First-principles data

According to HLE17, Cu2InAlTeSe3 in P1 has a computed smallest direct gap of 1.020 eV. According to GGA-PBEsol, Ta3WCo2 in Fmm2, #42 ((001) biaxial strain, ε = -1.5%) has a lowest optical phonon at the zone centre (negative if imaginary) of 95.20 cm⁻¹. According to HSE06 hybrid DFT, TiRh2Al3 in P4/mmm, #123 has a volume of 14 Å³ per atom. At the HSE06 hybrid DFT level, Pd4Ni in I4/mmm, #139 (uniaxial [110] strain of +1%) shows a computed band gap of 0.0 eV. At the LAK level, CaZrSb2 in R3m, #160 (remark: doubtful: it includes the strain energy of another functional's geometry) shows an energy of formation of -0.8 eV per atom. According to vdW-DF2, AlCl3 in R-3, #148 (at 3 GPa) has a volume of 21 Å³ per atom. In experiments on AlCl3 (C2/m) at ambient pressure, the volume is 22.09 Å³/atom (diffraction). According to BEEF-vdW, Hf2WPd in P4/mmm, #123 has a lowest optical phonon at the zone centre (negative if imaginary) of 92.89 cm⁻¹. At the mBEEF level, Ba2Nb2O7 in C2/m, #12 (uniaxial [010] strain of -1.5%) shows a volume of 20 Å³ per atom.